Simulation summary

tetragonal ordered Hf0.5Ti0.5O2 in I-4m2, +1.5% biaxial strain in the (001) plane | PBE | relative change in the (001) interplanar spacing -1.853 %
AgCuIn2Se4 in Aem2 | PET-OMat-S (machine-learned potential) | atomic volume 27 Å³/atom
3C-SiC in F-43m, +2% biaxial strain in the (111) plane | PBEsol | computed band-gap energy 1.1 eV [expt.: unstrained SiC (3C, F-43m): band gap 2.2 eV (bulk)]
orthorhombic Mn3FePd3Ni in Imm2, +3% uniaxial strain along [100], other dimensions held | PBE (remark: not the ground state) | density of states within about 0.2 eV of the Fermi energy 0.772 states/eV per atom | spin polarization near the Fermi level -63.67 % | highest spin moment of any atom 3.798 μ_B
rhombohedral PdZnPb2O6 in R3 | PBEsol | bulk modulus K 111 GPa
CuAu-ordered GaAlN2 in P-4m2 | LDA | energy relative to the Pmn21 phase 9.75 meV atom⁻¹
tetrataenite (NiFe) | EAM (force field) | atomic volume 11 Å³/atom [expt.: volume 11.49 Å³/atom (diffraction)]
rhombohedral Ba2PCl in R-3m, +1.6% uniaxial strain along [11-20], other dimensions held | PBEsol | average nearest-neighbor distance 3.191 Å | minimum distance from Ba to its nearest neighbors 3.140 Å | longest center-to-vertex distance in the Ba coordination polyhedron 3.377 Å